tin zirconium bismuth bromide SnZrBi2Br2, atomically thin sheet
functional: MS2
electron work function: 4.43 eV

yttrium scandium indium nitride YScInN3 (C2/m)
functional: DFT (PBEsol)
V/N: 12.7 Å^3/atom

intermetallic Pd3Fe (R-3m)
functional: WC
magnetic moment per atom: 0.95 μ_B/atom
measured: Pd3Fe (Cu3Au type, Pm-3m): saturation moment per atom 1 μB (approximate value)

lead tin arsenide PbSnAs2 (R3m), +1.6% biaxial strain in the (0001) plane
functional: PBE+D3(BJ)
E_strained − E_unstrained: 3.468 meV per atom
avg. in-plane stress (+ = tension): 1.072 GPa

gamma-titanium monoaluminide (P4/mmm), +1% uniaxial strain along [100]
functional: DFT (PBEsol)
electronic DOS in a window of about ±0.2 eV centered on the Fermi energy: 0.900 states/eV per atom
Fermi velocity averaged over the Fermi surface: 3.725 10⁵ m/s
E_strained − E_unstrained: 0.737 meV per atom
tension-positive uniaxial stress: 1.609 GPa

Bi2SbTe3 (P3m1), -2% biaxial strain in the (0001) plane
functional: PET-OMAD-S+D3(BJ) (machine-learned potential)
E_strained − E_unstrained: 3.140 meV per atom
avg. in-plane stress (+ = tension): -0.847 GPa

antifluorite dirubidium selenide (Fm-3m), at 1 GPa
functional: r2SCAN meta-GGA
unit cell dimension a: 7.900 Å
theoretical density: 3.367 g/cm³
avg. NN distance r_NN: 3.421 Å
shortest bond length from Rb to its first coordination sphere: 3.421 Å
longest Rb bond length in the first coordination shell: 3.421 Å
volume change: -5.570 %
measured: Rb2Se (Fm-3m) at ambient pressure: a = 8.01 Å (quoted from the D'Ans-Lax handbook); Rb2Se (cubic, Fm-3m) at ambient pressure: density 3.22 g/cm³ (298 K)

Zr4ZnPbC2 (P-6m2)
functional: MACE-MPA-0 (machine-learned potential)
C44: 49.74 GPa

tungsten molybdenum oxide WMoO6 (P21), +1% uniaxial strain along [100]
functional: DFT (PBEsol)
V/N: 13.8 Å^3/atom

alpha-quartz SiO2 (P3221), +2% uniaxial strain along [0001]
functional: non-SCC DFTB (tight binding)
V/N: 12.5 Å^3/atom
measured: unstrained SiO2 (P3221): volume 12.56 Å³/atom (diffraction)

intermetallic PtAgCu2 (P2/m), +2% biaxial strain in the (001) plane
functional: SevenNet-0 (machine-learned potential)
E_strained − E_unstrained: 8.700 meV per atom
avg. in-plane stress (+ = tension): 4.529 GPa

NbSe2 (niobium(IV) selenide), atomically thin sheet, -1.2% biaxial strain in its plane
functional: GFN1-xTB (tight binding)
lowest ω_opt(Γ) (< 0 if imaginary): 112.1 cm-1

intermetallic TiW (Pm-3m), +0.5% biaxial strain in the (001) plane
functional: DFT (PBE)
theoretical energy gap: 0.00 eV

NaCl-type calcium monoselenide
functional: GW (G₀W₀@PBE)
theoretical lowest direct band-gap energy E_dir: 4.694 eV
measured: smallest direct gap 4.9 eV

intermetallic NbCo2Pt (P4/mmm), on the lattice of NbCo2Ni
functional: r²SCAN+rVV10
theoretical energy gap: 0.00 eV

PbSi2S (Cm)
functional: rev-vdW-DF2
unit cell dimension a: 17.09 Å
cell length b: 3.418 Å
cell parameter along the c axis: 11.51 Å
theoretical density: 4.960 g/cm³
avg. NN distance r_NN: 2.396 Å
cell angle beta (conventional cell): 118.0 deg

intermetallic TaAl (Cmmm)
functional: PET-OMat-S (machine-learned potential)
remark: doubtful: it relaxed to a cell whose proportions differ from the given one's by over 8%
isotropic shear modulus μ (Hill approximation): 51.38 GPa
polycrystalline Young's modulus (Hill): 138.6 GPa
ν_VRH: 0.348
polycrystalline longitudinal sound velocity: 4.638 km/s
transverse sound velocity v_t of the polycrystalline aggregate: 2.236 km/s
Debye temperature (elastic): 292.2 K

Hf3SnO8 (P-4m2)
functional: DFT (PBEsol)
theoretical density: 9.767 g/cm³
avg. NN distance r_NN: 2.051 Å
unit cell dimension a: 3.566 Å
cell parameter along the c axis: 10.46 Å
avg. NN distance at the Sn site (4 neighbors): 2.058 Å

intermetallic W3Mn (Pm-3n), on the lattice of W3Re
functional: DFT (PBE)
magnetic moment per atom: 0.26 μ_B/atom

hcp elemental magnesium, started as hcp
functional: DFT-LDA
remark: doubtful
Fermi velocity averaged over the Fermi surface: 9.386 10⁵ m/s

beta-trisilicon tetranitride, +0.8% biaxial strain in the (0001) plane
functional: PET-OMAD-S (machine-learned potential)
V/N: 10.6 Å^3/atom
measured: unstrained Si3N4 (P63/m): volume 10.39 Å³/atom (150 K, diffraction)

Y2Al3BN6 (P3m1)
functional: DFT (PBE)
hole effective mass (harmonic mean over directions): 0.938 m_e

MgGeN2 (magnesium germanium nitride) (P3m1), +3% uniaxial strain along [0001]
functional: r2SCAN meta-GGA
V/N: 12.2 Å^3/atom

lead tin sulfide Pb6SnS7 (R-3m)
functional: HSE06 hybrid DFT
theoretical lowest direct band-gap energy E_dir: 0.794 eV